Ti$_{4}$CN$_{2}$ (I4/mmm)
functional: LAK
density of states within about 0.2 eV of the Fermi level: 0.577 states/eV per atom

VSnS3Se (P3m1)
functional: LDA
density of states within about 0.2 eV of the Fermi level: 0.469 states/eV per atom
spin polarisation near the Fermi level: 63.64 %
largest spin moment on one atom: 1.143 μB

Pd$_{2}$CoFe (Fm$\bar{3}$m)
functional: PET-OMat-S (machine-learned potential)
volume: 13.8 Å³ per atom

TaGeC$_{2}$ (P3m1), P3m1 chemical order, 25% hetero-pairs
functional: r2SCAN
volume: 13.1 Å³ per atom

1T-TiSe$_{2}$, under 1.5 GPa
functional: r²SCAN+D3(BJ)
calculated band gap: 0.00 eV
experiment: TiSe2 (1T, normal state (1x1x1), P-3m1) at ambient pressure: band gap = 0.08 eV (300 K, ARPES)

LaNdSe$_{6}$, 2D form
functional: LDA
remark: doubtful
density of states within about 0.2 eV of the Fermi level: 0.264 states/eV per atom
spin polarisation near the Fermi level: 9.09 %

ordered Ge$_{0.25}$Si$_{0.75}$ (P3m1), under biaxial strain of +1.5% in the (0001) plane
functional: PBE
remark: without LO-TO splitting
highest zone-center phonon: 464 cm⁻¹
experiment: Ge0.25Si0.75 (diamond-type random alloy, Fd-3m): highest zone-centre phonon = 502 cm⁻¹ (film, 300 K, Raman scattering)

PbZrO2Br2 (P4mm)
functional: PBE+D3(BJ)
remark: doubtful
calculated band gap: 1.90 eV